DFT results

Ti4CoGa3 (P4/mmm) by r²SCAN → C33 207.7 GPa, C44 58.82 GPa, Voigt-Reuss-Hill Poisson ratio ν_VRH 0.307, longitudinal wave velocity of the polycrystalline aggregate 5.836 km s⁻¹, isotropic aggregate VS 3.082 km s⁻¹, Debye temperature from elastic wave velocities 418.0 K
ordered WS0.5Se0.5Te (P3m1, #156) by r²SCAN+D3(BJ) → C33 52.08 GPa, C44 17.43 GPa, Voigt-Reuss-Hill Poisson ratio ν_VRH 0.197
AgGa4AlSe8 (P-42m), on the lattice of AgIn4AlSe8 by r²SCAN → C33 32.90 GPa, C44 21.05 GPa, Voigt-Reuss-Hill Poisson ratio ν_VRH 0.158, longitudinal wave velocity of the polycrystalline aggregate 3.292 km s⁻¹, isotropic aggregate VS 2.098 km s⁻¹, Debye temperature from elastic wave velocities 224.9 K
LaVS4 (I4_1/a, #88) by PBEsol → C33 91.21 GPa, C44 18.19 GPa, Voigt-Reuss-Hill Poisson ratio ν_VRH 0.402, longitudinal wave velocity of the polycrystalline aggregate 4.712 km s⁻¹, isotropic aggregate VS 1.905 km s⁻¹, Debye temperature from elastic wave velocities 226.4 K
RhRu6 (R-3m, #166) by PBEsol → C33 680.4 GPa, C44 180.9 GPa, Voigt-Reuss-Hill Poisson ratio ν_VRH 0.246, longitudinal wave velocity of the polycrystalline aggregate 6.963 km s⁻¹, isotropic aggregate VS 4.041 km s⁻¹, Debye temperature from elastic wave velocities 562.2 K
Cu2HgSiSe4 (I-42m, #121) by r²SCAN → C33 82.64 GPa, C44 34.91 GPa, Voigt-Reuss-Hill Poisson ratio ν_VRH 0.329, longitudinal wave velocity of the polycrystalline aggregate 4.036 km s⁻¹, isotropic aggregate VS 2.036 km s⁻¹, Debye temperature from elastic wave velocities 240.7 K
Sc2Rh4TlAl (P4/mmm, #123) by PBEsol → C33 237.5 GPa, C44 93.67 GPa, Voigt-Reuss-Hill Poisson ratio ν_VRH 0.302, longitudinal wave velocity of the polycrystalline aggregate 5.321 km s⁻¹, isotropic aggregate VS 2.835 km s⁻¹, Debye temperature from elastic wave velocities 378.1 K
Nb5Se4 (I4/m, #87), same cell size and shape as Hf5Se4 by r²SCAN → C33 114.5 GPa, C44 52.90 GPa, Voigt-Reuss-Hill Poisson ratio ν_VRH 0.144, longitudinal wave velocity of the polycrystalline aggregate 3.945 km s⁻¹, isotropic aggregate VS 2.545 km s⁻¹, Debye temperature from elastic wave velocities 300.5 K [observed: unstrained Nb5Se4 (I4/m): Debye temperature = 298 K (polycrystal, calorimetric, low-temperature heat capacity)]
ordered ScSe0.2Te0.8 (R-3m, #166) by PBEsol → C33 97.84 GPa, C44 58.82 GPa, Voigt-Reuss-Hill Poisson ratio ν_VRH 0.301, longitudinal wave velocity of the polycrystalline aggregate 4.524 km s⁻¹, isotropic aggregate VS 2.414 km s⁻¹, Debye temperature from elastic wave velocities 280.5 K
ilmenite-type ZnSnO3 (R-3, #148) by PBEsol → C33 213.3 GPa, C44 29.25 GPa, Voigt-Reuss-Hill Poisson ratio ν_VRH 0.370, longitudinal wave velocity of the polycrystalline aggregate 5.776 km s⁻¹, isotropic aggregate VS 2.620 km s⁻¹, Debye temperature from elastic wave velocities 390.2 K
Mg2SiTe4 (I-42m, #121) by HSE06 → C33 29.10 GPa, C44 16.68 GPa, Voigt-Reuss-Hill Poisson ratio ν_VRH 0.310, longitudinal wave velocity of the polycrystalline aggregate 3.076 km s⁻¹, isotropic aggregate VS 1.615 km s⁻¹, Debye temperature from elastic wave velocities 165.0 K
V3Ta2Al (P4/mmm, #123), same cell size and shape as V3W2Al by HSE06 → C33 332.4 GPa, C44 38.26 GPa, Voigt-Reuss-Hill Poisson ratio ν_VRH 0.392, longitudinal wave velocity of the polycrystalline aggregate 5.321 km s⁻¹, isotropic aggregate VS 2.244 km s⁻¹, Debye temperature from elastic wave velocities 311.5 K